Y3GaO6 (Cmc21): calculated and measured properties

Band gap
- calculated, r2SCAN: 4.42 eV
- calculated, LDA: 3.65 eV
- calculated, PBEsol: 3.72 eV
- calculated, GW (G0W0@HSE06): 6.46 eV
- calculated, an optimally tuned hybrid with spin-orbit coupling: 6.31 eV
- calculated, HSE06: 5.45 eV
- calculated, GW (G0W0@r2SCAN): 6.03 eV
- calculated, PBE0: 6.21 eV
- calculated, TASK: 5.63 eV
- calculated, r2SCAN+rVV10: 4.33 eV
- calculated, mBJ: 5.96 eV
- calculated, LMBJ: 6.16 eV
- calculated, PBE: 3.88 eV
- calculated, PBE0@PBE: 6.26 eV
- experiment: 5.49 eV (powder, UV-visible absorption)

Thermal expansion at 300 K
- calculated, r2SCAN, quasi-harmonic to first order: 8.5 10⁻⁶/K
- calculated, r2SCAN: 8.1 10⁻⁶/K
- experiment: 10.7 10⁻⁶/K (polycrystal, 69.98% dense, 295 to 1273 K, dilatometry)